First-principles data

lithium palladium hydride (Li3PdH2) in P-3m1; r²SCAN; atomic volume 9.9 A^3/atom
PdP2O6 in Pmna; r2SCAN+rVV10; atomic volume 13.0 A^3/atom [experimental value: volume = 13.41 Å³/atom (diffraction)]
intermetallic Ru2VGa in Fm-3m; r²SCAN; λep⟨(ħω)²⟩ in r²SCAN, including any correction for spin–orbit coupling 56 meV²; logarithmically averaged phonon energy ħω_log 22.3 meV
pyrophanite (MnTiO3) in R-3; r2SCAN+U; maximum local magnetic moment 4.16 μ_B; Js 0.00 T; energy change from FM to the most stable non-FM ordering -29 meV per magnetic atom [experimental value: ordered moment = 4.55 μB (for Mn, at 4.2 K, by neutron diffraction)]